Computed values

Si2As2H7 [P21/c] was studied in r²SCAN, where its average volume per atom equals 16 A^3/atom. HfZr3C4 [P-6m2] was studied in r²SCAN, where its average volume per atom equals 13 A^3/atom. rhombohedral LiZnInS3 [R3m, no. 160] was studied in r²SCAN, where its average volume per atom equals 19 A^3/atom. monoclinic SnTe3 [P21, no. 4] was studied in r²SCAN, where its average volume per atom equals 33 A^3/atom. Within r2SCAN+U, K3Li6BaMn2O8 [C2/c] is found to have an average volume per atom of 13 A^3/atom. Within HSEsol, Ti16Ge8O47Te [P1] is found to have an average volume per atom of 19 A^3/atom. orthorhombic Y5Ni2Au3Pb5 [Imm2, no. 44] was studied in r²SCAN, where its average volume per atom equals 25 A^3/atom. trigonal Al2UO6 [P-31m, no. 162] was studied in r2SCANh, where its average volume per atom equals 10 A^3/atom. Within r²SCAN, rhombohedral Fe2Pd3 [R-3m, no. 166] is found to have an average volume per atom of 14 A^3/atom. orthorhombic indium monosulfide [Pnnm, no. 58] was studied in r2SCAN+rVV10, where its average volume per atom equals 24 A^3/atom. Experiment gives it a volume of 23.29 Å³/atom (diffraction). Within r²SCAN, tetragonal Ni4PtB3 [I4/mcm, no. 140] is found to have an average volume per atom of 9 A^3/atom. Within r2SCAN+rVV10, triclinic K3NbTeS3 [P1, no. 1] is found to have an average volume per atom of 31 A^3/atom. Within r2SCAN+rVV10, Zr3TaN4 [Pm-3m] is found to have an average volume per atom of 12 A^3/atom. hexagonal LuB3C3 [P-62m, no. 189] was studied in r2SCANh, where its average volume per atom equals 11 A^3/atom. Within r2SCAN+rVV10, monoclinic InGa5Se4S2 [Cm, no. 8] is found to have an average volume per atom of 24 A^3/atom. Within r2SCAN+rVV10, BiAs [Pnma] is found to have an average volume per atom of 28 A^3/atom. Within r2SCAN+D4, tetragonal Ta4SbSe2 [I4/mmm, no. 139] is found to have an average volume per atom of 20 A^3/atom. tetragonal Mg2HfSe4 [P4122, no. 91] was studied in r2SCAN+rVV10, where its average volume per atom equals 24 A^3/atom. Within r²SCAN, CrOs2Ir4 [P63/mmc] is found to have an average volume per atom of 14 A^3/atom. Within r²SCAN, TiNbO4 [Aem2] is found to have an average volume per atom of 12 A^3/atom. Within r²SCAN, monoclinic La2ScAlO6 [P21/c, no. 14] is found to have an average volume per atom of 12 A^3/atom. hexagonal MgPtSi [P-62m, no. 189] was studied in r²SCAN, where its average volume per atom equals 16 A^3/atom. Within r2SCAN+rVV10, trigonal GeI2 (germanium diiodide) [P-3m1, no. 164] is found to have an average volume per atom of 36 A^3/atom. Experimentally, GeI2 (P-6m2) has a volume of 32.94 Å³/atom (diffraction). Within r2SCAN+rVV10, tetragonal RbGa3F8 [P4/nmm, no. 129] is found to have an average volume per atom of 14 A^3/atom.